First-principles data

MS-B86bl run on CoSeCl (C2/m) (remark: doubtful: it includes the strain energy of another functional's geometry) finished: E_form = -0.5 eV per atom
rVV10 run on PSiF7 (P-1) finished: VRH shear modulus G = 6.02 GPa, Hill-averaged Young's modulus = 15.19 GPa, ν_VRH = 0.261
vdW-DF2 run on SiCl3 (R-3) finished: VRH shear modulus G = 5.18 GPa, Hill-averaged Young's modulus = 13.66 GPa, c11 = 26.80 GPa, c12 = 8.86 GPa, c13 = 4.16 GPa
PBEsol+D3 run on Mg4Se2I3Br (Cm) finished: volume per atom = 26 Å³ per atom
N12 run on ZrO2 (Pbcn) finished: E_form = -3.4 eV per atom [experimental value: ZrO2 (baddeleyite, P21/c): formation enthalpy -262.7 kcal/mol]
DFT-PBEsol run on Sc3InN4 (Pm-3m), +2% biaxial strain parallel to (001), zero out-of-plane strain finished: strain energy = 12.71 meV per atom, average in-plane normal stress (+ tensile, − compressive) = 8.605 GPa
MEAM (force field) run on calcium metal (I4/mmm) (remark: doubtful) finished: longitudinal sound speed in the polycrystalline material = 4.930 km s⁻¹, shear sound speed (polycrystalline) = 3.074 km s⁻¹, θ_D from elastic constants = 287.9 K [experimental value: Ca (Fm-3m): longitudinal speed of sound 4.39 km/s, transverse speed of sound 2.49 km/s, Debye temperature 220 K (calorimetric, low temperature)]
optPBE-vdW run on AsS2 (C2/m), ε_[010] = -1%, uniaxial finished: CBM effective mass = 0.60 m₀
DFT-PBEsol run on D03 Cu3Al, ε_[111] = -0.5%, uniaxial finished: volume per atom = 12 Å³ per atom
EAM (force field) run on Pd3Au (Cmmm) finished: compression modulus = 182 GPa
HISS run on CrGeF4 (C2/c), at 3 GPa finished: calculated energy band gap = 4.1 eV
EAM (force field) run on TaW4 (I4/m) finished: c44 = 142.9 GPa, ν_VRH = 0.292, longitudinal sound speed in the polycrystalline material = 4.955 km s⁻¹, shear sound speed (polycrystalline) = 2.687 km s⁻¹, θ_D from elastic constants = 352.7 K [experimental value: Ta0.20W0.80 (alloy, A2 (bcc), Im-3m): Debye temperature 354 K (calorimetric, low-temperature limit)]
vdW-DF-cx run on SrPb2SnTe4 (P4/mmm) (remark: doubtful: it includes the strain energy of another functional's geometry) finished: E_form = -0.8 eV per atom
DFT-HSE06 run on MnInF6 (R-3m) finished: calculated energy band gap = 0.0 eV
DFT-r2SCAN run on CuAg3Hg2Si2S8 (P1) finished: volume per atom = 22 Å³ per atom
TASK run on rhombohedral elemental bismuth (R-3m), (10-10) in-plane biaxial strain of +2% finished: near-Fermi-level density of states (DOS, window half-width ≈ 0.2 eV) = 0.048 states/eV per atom
DFT-r2SCAN run on Lu6TaO12 (R-3), (0001) in-plane biaxial strain of -2% finished: out-of-plane strain ε_⊥ for the (0001) orientation = 1.445 %
SOGGA run on GaB2NSb2 (P3m1) finished: near-Fermi-level density of states (DOS, window half-width ≈ 0.2 eV) = 0.088 states/eV per atom
PBEsol+DMFT run on TaCo2Al (Fm-3m), (001) in-plane biaxial strain of -1% finished: maximum long-time d-shell magnetic moment in the paramagnetic phase = 0.465 μB, largest instantaneous d-shell magnetic moment = 1.447 μB, quasiparticle mass enhancement = 1.830
PET-OMat-S (machine-learned potential) run on MgZrCu (P4/nmm) (remark: without LO-TO splitting) finished: highest-frequency Γ mode without LO–TO splitting = 245 1/cm
MACE-MPA-0 (machine-learned potential) run on LaYTa2O8 (C2), +2% biaxial strain in the (001) plane, other dimensions held finished: strain energy = 9.035 meV per atom, average in-plane normal stress (+ tensile, − compressive) = 4.989 GPa
DFT-HSE06 run on Ga4NP2As (Cm), uniaxial [001] strain of +3%, laterally clamped finished: calculated lowest direct band-gap energy E_dir = 0.232 eV
DFT-r2SCAN run on Hf2Mo (C2/m) finished: volume per atom = 20 Å³ per atom
DFT-HSE06 run on NaCuBrI (P3m1) finished: calculated lowest direct band-gap energy E_dir = 2.852 eV